NdZn (Pm-3m): theory against experiment

### Volume
| source | value | notes |
|---|---|---|
| measured | 24.45 Å³/atom | diffraction |
| r²SCAN | 24.7 Å³/atom | calculated |